Calculated properties

compound; space group; system; theory; remark; result; lab value
TlPF6; R-3; -; DFT (PBEsol); doubtful: two programs disagree under PBEsol; refractive index difference ne − no 0.038; -
BaTa2Se6; P-31m; -; TPSS; -; heat of formation -1.0 eV per atom; -
La2Pt4ZnAg3; C222; -; DFT (PBEsol); -; bulk modulus 119 GPa; -
PbSi3; Fmm2; on the lattice of SnSi3; vdW-DF2; -; average DOS within approximately ±0.2 eV of the Fermi level 0.039 states/eV per atom; -
tetragonal yttrium oxide fluoride; P4/nmm; +4.5% shear strain between [110] and [001]; hybrid DFT (HSE06); -; calculated minimum direct band gap 6.888 eV; unstrained YOF (R-3m): band gap = 7.2 eV (powder)
CrGeN2; P63/mmc; -; DFT (PBEsol); -; "average DOS within approximately ±0.2 eV of the Fermi level 0.332 states/eV per atom; Voigt–Reuss–Hill shear modulus 140.1 GPa; E_VRH 343.6 GPa; elastic stiffness c11 363.9 GPa; elastic stiffness c12 103.8 GPa; elastic stiffness c13 98.31 GPa"; -
HgSnSe; Cmme; +2% biaxial strain in the (001) plane; rVV10; -; "average DOS within approximately ±0.2 eV of the Fermi level 0.126 states/eV per atom; mean in-plane stress σ∥ (positive = tensile) 1.663 GPa"; -
Al5As2P3; R3m; +0.75% biaxial strain in the (0001) plane; hybrid DFT (HSE06); -; calculated E_gap 2.0 eV; -
CaO2; Pa-3; -; DD-PBE0; -; calculated E_gap 7.4 eV; -
K5H4Cl; Immm; -; PBEsol+D3; -; heat of formation -0.7 eV per atom; -
Pb3Sn2S2Se3; R3m; -; hybrid DFT (HSE06); doubtful; harmonic mean of the directional hole effective masses 0.095 m0; -
Mg6Ga2N; Fm-3m; -; HSEsol+SOC; -; calculated E_gap 0.0 eV; -
Ba2ZnAsP; Ima2; -; hybrid DFT (HSE06); -; mean P–neighbor distance (2 nearest neighbors) 2.515 Å; -
Cs2ThBr2I4; C2/m; -; TASK; doubtful; harmonic mean of the directional hole effective masses 2.348 m0; -
nickel digermanide; Pnnm; -; DFT (LDA); -; mean atomic volume 15 A^3/atom; -
LaPtAs; P-6m2; -; DFT (r2SCAN); -; "average DOS within approximately ±0.2 eV of the Fermi level 0.325 states/eV per atom; mean carrier speed at the Fermi energy 3.435 10⁵ m/s; direction-averaged ωp 2.378 eV; bare in-plane plasma frequency ωp,ab 2.558 eV; c-axis Drude plasma frequency 1.970 eV; orientationally averaged ρλ figure of merit 37.54 10⁻¹⁶ Ω m²"; -